| Crystal | Space group | Case | Method | Remark | Result | experimental value |
|---|---|---|---|---|---|---|
| BCd2ClN2 | C2/c | - | PBEsol0 | - | calculated lowest direct band-gap energy E_dir 4.006 eV; arithmetic mean of the Voigt and Reuss shear moduli 18.14 GPa; E_VRH 49.97 GPa; νH 0.377; vL (polycrystal) 4.361 km/s; transverse sound velocity vt of the polycrystalline aggregate 1.936 km/s | - |
| Sr2AlO3H | I4mm | at 3 GPa | r²SCAN+rVV10 | - | calculated lowest direct band-gap energy E_dir 4.953 eV | - |
| AsLi2PZn2 | Cm | +1.2% uniaxial strain along [100] | DFT-PBEsol | - | calculated lowest direct band-gap energy E_dir 0.949 eV | - |
| SrHfO3 | Cmcm | on the lattice of SrPtO3 | N12 | - | calculated lowest direct band-gap energy E_dir 3.313 eV | SrHfO3 (Pnma): band gap = 6.1 eV (film, spectroscopic ellipsometry) |
| wurtzite AlP | P63mc | - | mBJ | - | calculated lowest direct band-gap energy E_dir 3.183 eV | AlP (F-43m): smallest direct gap = 3.6 eV (298 K, at zone centre) |
| CdSe2Zn | P6_3mc | on the lattice of HgZnSe2 | DFT-HSE06 | - | calculated lowest direct band-gap energy E_dir 1.671 eV | unstrained CdSe2Zn (alloy, F-43m): band gap = 2.1 eV (experimental value quoted from Adachi's 2009 compilation) |
| F3In3SSe2 | R32 | - | DSH+SOC | - | calculated lowest direct band-gap energy E_dir 2.610 eV | - |
| La4Ti3O12 | R-3 | +2.25% biaxial strain in the (0001) plane, other dimensions held | PBEsol+U | - | calculated lowest direct band-gap energy E_dir 3.169 eV | unstrained La4Ti3O12 (R-3): band gap = 3.9 eV (powder, diffuse reflectance) |
| KRhSe2 | R3m | - | HSE12 | - | calculated lowest direct band-gap energy E_dir 2.350 eV; arithmetic mean of the Voigt and Reuss shear moduli 32.46 GPa; E_VRH 82.52 GPa; elastic stiffness coefficient c11 125.4 GPa; elastic stiffness coefficient c12 44.19 GPa; elastic stiffness coefficient c13 32.51 GPa | - |
| GeNb2O8Sr | C2/m | - | DSH | - | calculated lowest direct band-gap energy E_dir 7.669 eV | - |
| HfS6Ti2 | R-3 | on the lattice of HfZr2S6 | DFT-r2SCAN | doubtful: the cells may differ in a second way, such as a distortion that only some of them made, so their differences needn't come from the stated change | calculated lowest direct band-gap energy E_dir 0.976 eV | - |
| SSe3SnTi | P3m1 | - | HSE06+D3(BJ) | - | calculated lowest direct band-gap energy E_dir 0.835 eV | - |
| Al3B2Sb5 | Imm2 | - | r²SCANh | - | calculated lowest direct band-gap energy E_dir 1.029 eV | - |
| Br6CsLi2Sc | R-3 | - | SCAN0 | - | calculated lowest direct band-gap energy E_dir 5.839 eV | - |
| AlSb | F-43m | - | DFT (LDA) | - | calculated lowest direct band-gap energy E_dir 1.248 eV | smallest direct gap = 2.22 eV |
| CuNbO3 | C2/m | +3% biaxial strain in the (100) plane | DFT-HSE06 | - | calculated lowest direct band-gap energy E_dir 2.435 eV; elastic strain energy 8.095 meV/atom; mean in-plane stress σ∥ (positive = tensile) 3.127 GPa | unstrained CuNbO3 (C2/m): smallest direct gap = 2.09 eV (powder, diffuse reflectance) |
| Pb5S4Se | I4/mmm | - | DFT-HSE06 | - | calculated lowest direct band-gap energy E_dir 0.793 eV; harmonic average of the effective mass of holes over crystal directions 0.147 mₑ | - |
| SrTe | P6_3/mmc | +2.4% uniaxial strain along [11-20] | GW (G₀W₀@r²SCAN) | - | calculated lowest direct band-gap energy E_dir 3.540 eV | unstrained SrTe (Fm-3m): smallest direct gap = 3.6 eV (optical spectroscopy) |
| Cu2MgCl4 | P-42m | - | DFT-HSE06 | - | calculated lowest direct band-gap energy E_dir 3.444 eV | - |
| Bi2GeSe4 | R-3m | - | RS-DDH | - | calculated lowest direct band-gap energy E_dir 0.666 eV | - |
| CaCd2Te5Zn2 | R3m | - | DFT-PBEsol | - | calculated lowest direct band-gap energy E_dir 0.684 eV | - |
| BMg3N3 | P4/mmm | - | DFT-HSE06 | - | calculated lowest direct band-gap energy E_dir 1.494 eV | - |
| CsLaTe2 | R3m | - | DFT-HSE06 | - | calculated lowest direct band-gap energy E_dir 2.837 eV; harmonic average of the effective mass of holes over crystal directions 0.561 mₑ | - |
| CdCl6Cs2Sr | Fm-3m | - | DFT-HSE06 | - | calculated lowest direct band-gap energy E_dir 5.562 eV; arithmetic mean of the Voigt and Reuss shear moduli 11.53 GPa; E_VRH 30.22 GPa; elastic stiffness coefficient c11 50.48 GPa; elastic stiffness coefficient c12 14.55 GPa; elastic stiffness coefficient c44 8.51 GPa | - |